RuPtO4 [Cmmm], at 2 GPa; optPBE-vdW (remark: without LO-TO splitting); highest zone-center phonon: 702 cm-1
tetragonal GeSi₃ [I4̄2d], -1.5% [100] uniaxial strain; DFT (LDA) (remark: without LO-TO splitting); highest zone-center phonon: 507 cm-1 [measured: Si0.75Ge0.25 (diamond-type random alloy, Fd-3m): highest zone-centre phonon = 502 cm⁻¹ (film, 300 K, Raman scattering)]
hexagonal GaPt₂Ti [P6₃/mmc]; HSEsol (remark: without LO-TO splitting); highest zone-center phonon: 255 cm-1
Rb3TeF [Pm-3m]; DFT (LDA) (remark: without LO-TO splitting); highest zone-center phonon: 210 cm-1
Mo2SnP [Pmn21]; DFT-PBEsol (remark: without LO-TO splitting); highest zone-center phonon: 398 cm-1
orthorhombic HKSn [Ama2]; DFT-HSE06 (remark: without LO-TO splitting); highest zone-center phonon: 1536 cm-1
rhombohedral HgTe₅Zn₄ [R3m]; DFT-PBEsol (remark: without LO-TO splitting); highest zone-center phonon: 195 cm-1
gamma-CMo, ε_biax = -1% in the (0001) plane; HSE03 (remark: without LO-TO splitting); highest zone-center phonon: 638 cm-1
C15 Co₂Nb [Fd3̄m], +3% [111] uniaxial strain; DFT-r2SCAN (remark: without LO-TO splitting); highest zone-center phonon: 354 cm-1
monoclinic Al₃V₂ [C2/m], +1% [001] uniaxial strain; DFT-HSE06 (remark: without LO-TO splitting); highest zone-center phonon: 375 cm-1
tetragonal AlIn₄Sb₅ [I4̄m2]; PET-OMat-S (machine-learned potential) (remark: without LO-TO splitting); highest zone-center phonon: 291 cm-1
orthorhombic La₄O₄STe [Cmmm], ε_biax = +0.8% in the (100) plane; DFT-PBEsol (remark: without LO-TO splitting); highest zone-center phonon: 528 cm-1